Calculated properties

DFT-r2SCAN gives inverse Heusler GaFeTi2 a volume of 14 Å³ per atom.
OFR2 gives cubic Cu-Ir compound CuIr7 (Fm-3m, cubic) (-3% biaxial strain in the (001) plane) (remark: doubtful: the average over energy may be far from the value at the Fermi level itself, and can even change the other way) a density of states within about 0.2 eV of the Fermi level of 1.230 states/eV per atom.
DFT-HSE06 gives beta-mercury sulfide a calculated band gap of 0.0 eV. When HgS (F-43m) is measured, the optical gap is 0.54 eV (film, absorption edge from transmission and reflection).
DFT-PBEsol predicts that triclinic GaAlLi2Se2Te2 (P1, triclinic) has a formation energy of -0.7 eV per atom.